{"formula": "Ga2 Mn1 S4", "sg": "I-4", "case": "(001)-plane biaxial strain: -1.5%", "xc": "MGGAC", "net magnetic moment μ [Bohr magnetons per atom]": 0.71}
{"formula": "La2Co3AgSi4", "sg": "C222", "xc": "mBEEF", "net magnetic moment μ [Bohr magnetons per atom]": 0.32}
{"formula": "Bi1 Fe1 Na1 O6 Ti1", "sg": "R3", "xc": "AM05", "net magnetic moment μ [Bohr magnetons per atom]": 0.20}
{"formula": "Mo1 Ni1 Pt1 Ti1", "sg": "Pmmm", "case": "at the lattice parameters of VMoPtNi", "xc": "HSE06", "net magnetic moment μ [Bohr magnetons per atom]": 0.07}
{"formula": "alpha-O", "sg": "C2/m", "case": "at 1.5 GPa", "xc": "Hartree-Fock", "net magnetic moment μ [Bohr magnetons per atom]": 1.00}
{"formula": "Fe1 In1 Rh2", "sg": "R-3m", "case": "(0001)-plane biaxial strain: -1%", "xc": "mBEEF", "remark": "not the ground state", "net magnetic moment μ [Bohr magnetons per atom]": 0.00}
{"formula": "Br1 Cd1 Cl5 Fr2 Mn1", "sg": "Cm", "xc": "PBEsol+SOC", "net magnetic moment μ [Bohr magnetons per atom]": 0.50}
{"formula": "Ge1 La1 Mn1", "sg": "P4/nmm", "xc": "PBEsol", "net magnetic moment μ [Bohr magnetons per atom]": 0.61}
{"formula": "Co1 Mo1 Ru2", "sg": "P4/mmm", "case": "at the lattice parameters of TaRu2Co", "xc": "PBEsol+SOC", "net magnetic moment μ [Bohr magnetons per atom]": 0.00}
{"formula": "ilmenite NiTiO3", "sg": "R-3", "xc": "r2SCAN", "remark": "not the ground state", "net magnetic moment μ [Bohr magnetons per atom]": 0.40, "expt.": "saturation moment per atom = 0.446 μB (in a saturating field, 1.5 K, pulsed-field magnetisation)"}
{"formula": "Br5 Ca1 Cl1 Cr1", "sg": "P1", "xc": "r²SCAN+rVV10", "net magnetic moment μ [Bohr magnetons per atom]": 0.25}
{"formula": "Cr1 F6 Hg1", "sg": "R-3", "xc": "r²SCAN+rVV10", "net magnetic moment μ [Bohr magnetons per atom]": 0.25}
{"formula": "Co3 Fe3 Si3 Ta1 Ti2", "sg": "Imm2", "xc": "PBEsol", "net magnetic moment μ [Bohr magnetons per atom]": 0.33}
{"formula": "ZnFeSe2", "sg": "P-4m2", "xc": "HSE06", "remark": "not the ground state", "net magnetic moment μ [Bohr magnetons per atom]": 1.00}
{"formula": "Au3 Mg1 Ti2", "sg": "P4/mmm", "xc": "r2SCAN", "net magnetic moment μ [Bohr magnetons per atom]": 0.34}
{"formula": "Ca1 Cr1 Mn1 P2", "sg": "I-4m2", "case": "(100)-plane biaxial strain: +1.5%", "xc": "r2SCAN", "net magnetic moment μ [Bohr magnetons per atom]": 0.89}
{"formula": "Fe1 Mn2 Mo1 O6", "sg": "R3", "xc": "r2SCAN", "remark": "doubtful", "net magnetic moment μ [Bohr magnetons per atom]": 1.00}
{"formula": "TiVCo2P2", "sg": "P-4m2", "xc": "r²SCAN+rVV10", "net magnetic moment μ [Bohr magnetons per atom]": 0.17}
{"formula": "Ni1 Pd2 Ta1", "sg": "P4/mmm", "case": "(001)-plane biaxial strain: -2.4%", "xc": "r2SCAN", "net magnetic moment μ [Bohr magnetons per atom]": 0.20}
{"formula": "A15 V3Al", "xc": "LDA", "net magnetic moment μ [Bohr magnetons per atom]": 0.00}
{"formula": "Ca2MnO3", "sg": "P-3m1", "xc": "LDA", "net magnetic moment μ [Bohr magnetons per atom]": 0.83}
{"formula": "Bi1 Mn1 O6 Sb1", "sg": "P312", "xc": "rMS-RPBEl", "net magnetic moment μ [Bohr magnetons per atom]": 0.55}
{"formula": "Al1 Mn2 Mo1", "sg": "Fm-3m", "case": "(001)-plane biaxial strain: -4.5%", "xc": "vdW-DF2", "net magnetic moment μ [Bohr magnetons per atom]": 0.24}
{"formula": "L12 PtNi3", "sg": "Pm-3m", "case": "+0.5% biaxial strain in the (001) plane", "xc": "WC", "net magnetic moment μ [Bohr magnetons per atom]": 0.60, "expt.": "unstrained PtNi3 (Cu3Au type, Pm-3m): saturation moment per atom = 0.415 μB (0 K, ordered state)"}